Calculated properties

monoclinic wolframite-type CuWO4 (P2/c); r²SCAN; volume per atom 11 Å^3/atom; vs expt.: CuWO4 (P-1): volume 11.10 Å³/atom (diffraction)
BaMgAgGe2 (I4/mmm, No. 139), random solid solution; r²SCAN; volume per atom 24 Å^3/atom
YSi0.267Ge0.733 (Cmcm, No. 63), random solid solution; r²SCAN; volume per atom 22 Å^3/atom
Ga0.246Al0.754P (F-43m, No. 216), random solid solution; r²SCAN; volume per atom 20 Å^3/atom
TlBeSbCl6 (P3); r²SCAN+rVV10; volume per atom 27 Å^3/atom
Sb0.5Ga1.5O3 (C2/m, No. 12), random solid solution; r²SCAN (remark: The cell didn't keep the structure that is given, since its atoms moved up to 1.4 Å from their sites, so its values are those of a distorted form); volume per atom 12 Å^3/atom
PuVBr6 (C2/m); r²SCAN+U+rVV10; volume per atom 30 Å^3/atom
LuPS4 (P21/c, No. 14); r²SCAN+rVV10; volume per atom 23 Å^3/atom; vs expt.: volume 22.95 Å³/atom (diffraction)
TaFeP (Pnma, No. 62); r²SCAN; volume per atom 12 Å^3/atom
Sc3MoO6 (R-3, No. 148); r²SCAN+U; volume per atom 12 Å^3/atom
SrSn0.125Zr0.875O3 (Pnma, No. 62), random solid solution; r²SCAN; volume per atom 14 Å^3/atom
BaNb2V2O11 (R-3m, No. 166); r²SCAN; volume per atom 16 Å^3/atom